{"formula": "Ge2N2O", "sg": "Cmc21", "case": "-3% biaxial strain in the (010) plane", "xc": "PBE", "lattice constant a [Å]": 9.176, "b [Å]": 5.921, "c-axis lattice parameter [Å]": 5.037, "ρ [g/cm3]": 4.594, "mean nearest-neighbour (NN) spacing [Å]": 1.805, "minimum first-shell coordination distance d_min of O [Å]": 1.785, "experiment": "Ge2N2O (Cmc21): a = 9.312, b = 5.755, c = 5.105 Å (diffraction, on the paper's own axes)"}
{"formula": "VNbC", "sg": "P3m1, #156", "case": "+4.5% biaxial strain in the (11-20) plane", "xc": "PBEsol", "lattice constant a [Å]": 3.084, "c-axis lattice parameter [Å]": 4.930, "ρ [g/cm3]": 6.602, "mean nearest-neighbour (NN) spacing [Å]": 2.077, "minimum first-shell coordination distance d_min of C [Å]": 2.026, "d_max from C to its first coordination shell [Å]": 2.238}
{"formula": "Co2NiCu2", "sg": "P3m1", "case": "-1.5% uniaxial strain along [0001]", "xc": "PBEsol", "lattice constant a [Å]": 2.482, "c-axis lattice parameter [Å]": 19.99, "ρ [g/cm3]": 9.458, "mean nearest-neighbour (NN) spacing [Å]": 2.434, "minimum first-shell coordination distance d_min of Ni [Å]": 2.399, "d_max from Ni to its first coordination shell [Å]": 2.482}
{"formula": "ordered ZnS0.5Se0.5", "sg": "P3m1, #156", "case": "+2% biaxial strain in the (11-20) plane", "xc": "r2SCAN", "lattice constant a [Å]": 3.951, "c-axis lattice parameter [Å]": 19.56, "ρ [g/cm3]": 4.636, "mean nearest-neighbour (NN) spacing [Å]": 2.389, "minimum first-shell coordination distance d_min of Se [Å]": 2.435, "d_max from Se to its first coordination shell [Å]": 2.489}
{"formula": "Sn2ZnNa6", "sg": "C2/m, #12", "xc": "r2SCAN", "lattice constant a [Å]": 10.01, "b [Å]": 5.448, "c-axis lattice parameter [Å]": 9.298, "ρ [g/cm3]": 2.914, "mean nearest-neighbour (NN) spacing [Å]": 2.965, "cell angle beta (conventional cell) [deg]": 98.07, "experiment": "a = 10.077, b = 5.473, c = 9.316 Å (single crystal, 293 K, single-crystal X-ray diffraction, on the paper's own axes)"}
{"formula": "Ge4OS3", "sg": "Pm", "case": "-0.8% uniaxial strain along [010]", "xc": "rev-vdW-DF2", "lattice constant a [Å]": 4.458, "b [Å]": 3.485, "c-axis lattice parameter [Å]": 10.20, "ρ [g/cm3]": 4.224, "mean nearest-neighbour (NN) spacing [Å]": 2.262, "minimum first-shell coordination distance d_min of Ge [Å]": 1.966}
{"formula": "Sr3MnSi2O8", "sg": "C2/c", "xc": "PBE+U", "lattice constant a [Å]": 9.733, "b [Å]": 5.572, "c-axis lattice parameter [Å]": 14.13, "cell angle beta (conventional cell) [deg]": 91.20}
{"formula": "Zn6Eu3Ge2", "sg": "Im-3m, #229", "xc": "PBE+U", "lattice constant a [Å]": 9.802}
{"formula": "Ga2SrLi2", "sg": "I4/mmm, #139", "case": "+3% biaxial strain in the (001) plane", "xc": "PBEsol", "lattice constant a [Å]": 4.939, "c-axis lattice parameter [Å]": 9.133, "ρ [g/cm3]": 3.592, "mean nearest-neighbour (NN) spacing [Å]": 2.715, "d_max from Ga to its first coordination shell [Å]": 2.694, "εzz (z normal to the (001) plane) [%]": -1.655}
{"formula": "ordered Sn0.125Ge0.125Si0.75", "sg": "P-42m, #111", "case": "+0.75% uniaxial strain along [110]", "xc": "PBE", "lattice constant a [Å]": 5.663, "c-axis lattice parameter [Å]": 5.636, "ρ [g/cm3]": 3.306, "mean nearest-neighbour (NN) spacing [Å]": 2.424, "minimum first-shell coordination distance d_min of Ge [Å]": 2.441, "d_max from Ge to its first coordination shell [Å]": 2.446}
{"formula": "Ni6Fe4DyTm", "sg": "Pmmm, #47", "xc": "PBE", "lattice constant a [Å]": 4.025, "b [Å]": 4.780, "c-axis lattice parameter [Å]": 8.650}
{"formula": "FePb2TaO6", "sg": "C2/m", "xc": "PBEsol", "lattice constant a [Å]": 9.744, "b [Å]": 5.638, "c-axis lattice parameter [Å]": 5.684, "ρ [g/cm3]": 9.781, "mean nearest-neighbour (NN) spacing [Å]": 2.110}